DFT results

With PBEsol, we obtain for TaVO5 (space group I4mm) (at 6 GPa) a volume of 16.3 Å³/atom. Measurements on TaVO5 (Pnma) at ambient pressure find a volume of 16.19 Å³/atom (diffraction). Calculations on Mo2RhPt (space group P3m1, trigonal) with PBEsol yield a density of states within about 0.2 eV of the Fermi level of 1.089 states/eV per atom. With PBE, we obtain for La6CoNi6Al16 (space group Fm-3m) a lattice constant a of 12.73 Å. Calculations on WMoSe2Te2 (space group Pm) (+2% uniaxial strain along [100]) with LDA yield a density of states within about 0.4 eV of the Fermi level of 0.337 states/eV per atom. Calculations on Th3Ge2 (space group P4/mbm) (-2.25% biaxial strain in the (001) plane) with rev-vdW-DF2 yield a density of states within about 0.2 eV of the Fermi level of 0.907 states/eV per atom. Calculations on hexagonal GeSb4Te7 (space group P-3m1) with rev-vdW-DF2 yield a lattice constant a of 4.304 Å, a lattice constant c of 23.65 Å, a density of 6.359 g/cm³ and a mean distance to the nearest neighbour of 3.033 Å. In the lab, it shows a = 4.21, c = 23.65 Å (hexagonal) and a density of 6.503 g/cm³ (trigonal, calculated from lattice parameters). Calculations on Na2ZrMoO6 (space group R3, rhombohedral) with PBEsol yield a density of 4.516 g/cm³, a mean distance to the nearest neighbour of 2.018 Å and a lattice constant a of 5.522 Å. With GFN1-xTB (tight binding), we obtain for diamond-cubic Ge a shear modulus (Hill average) of 32.60 GPa, a Young's modulus (Hill average) of 84.54 GPa, an elastic constant C11 of 103.6 GPa, an elastic constant C12 of 52.20 GPa, an elastic constant C44 of 38.20 GPa and a Poisson's ratio (Hill average) of 0.297. In experiments on Ge (Fd-3m), the shear modulus is 52 GPa (300 K, sqrt(C44(C11-C12)/2) from single-crystal constants), the Young's modulus is 130.3 GPa (cubic, 298 K), the C11 is 129 GPa (diamond), the C12 is 48.3 GPa (single crystal, 298 K), the C44 is 67 GPa (cubic, single crystal, 298 K, adiabatic) and the Poisson's ratio is 0.27 (diamond, 300 K). With PBE, we obtain for BaSrRu2O6 (space group P4/mmm, tetragonal) a density of states within about 0.2 eV of the Fermi level of 0.473 states/eV per atom and a spin polarisation near the Fermi level of -2.16 %. With PET-OMAD-S (machine-learned potential), we obtain for TiC (space group P63/mmc) a volume of 12.0 Å³/atom. In experiments on TiC (Fm-3m), the volume is 10.13 Å³/atom (diffraction). With PBEsol, we obtain for CuCrS2 (space group R3m) (-2% biaxial strain in the (0001) plane) a magnetic moment of 0.75 μB/atom. Calculations on Sc5YN6 (space group P2/m, monoclinic) with PBEsol yield a volume of 11.7 Å³/atom. Calculations on MgZn4S4Se (space group R3m, rhombohedral) ((0001) plane strained biaxially by -1.2%) with PET-MAD-S 1.6 (machine-learned potential) yield a volume of 20.5 Å³/atom. Calculations on Li2Be2CTe (space group P4mm) with PBEsol+D3 yield a density of states within about 0.2 eV of the Fermi level of 0.167 states/eV per atom. Calculations on ordered Si0.5Sn0.5 (space group R3m, rhombohedral) with MACE-MPA-0 (machine-learned potential) yield a volume of 27.5 Å³/atom. With optB86b-vdW, we obtain for Na (space group Im-3m) a volume of 36.5 Å³/atom. Measurements on it find a volume of 37.71 Å³/atom (5 K, diffraction). With r2SCAN, we obtain for Sn2Si3GeP8 (space group Pm, monoclinic) a calculated band gap of 0.00 eV. Calculations on ScYAl2O6 (space group P4/mmm, tetragonal) with r2SCAN+rVV10 (remark: doubtful: it includes the strain energy of another functional's geometry) yield a formation energy of -3.46 eV/atom. With SevenNet-0 (machine-learned potential), we obtain for Cd3ZnSe2Te2 (space group P3m1, trigonal) (-4.5% [0001] uniaxial strain, lateral dimensions fixed) a lowest optical phonon at the zone centre (negative if imaginary) of 20.63 cm⁻¹. With PBE, we obtain for Ga5ScN6 (space group Cm, monoclinic) (remark: doubtful: it includes the strain energy of another functional's geometry) a formation energy of -0.62 eV/atom. Calculations on Na3YCl6 (space group R-3, rhombohedral) with r2SCAN yield a density of 2.343 g/cm³, a mean distance to the nearest neighbour of 2.675 Å, a lattice constant a of 6.966 Å, a lattice constant c of 18.75 Å and a shortest distance from Y to another atom of 2.642 Å. In the lab, it shows a = 6.973, c = 18.684 Å (diffraction structure refinement). With MACE-MPA-0 (machine-learned potential), we obtain for Ag4Pd (space group Ccce, orthorhombic) a lowest optical phonon at the zone centre (negative if imaginary) of -55.42 cm⁻¹. With PBE, we obtain for Al5PAs2Sb2 (space group Cm) (+2.4% uniaxial strain along [001], other dimensions held) a calculated smallest direct gap of 1.049 eV. With PBEsol, we obtain for Ni2ZnGe (space group Fm-3m) a formation energy of -0.29 eV/atom.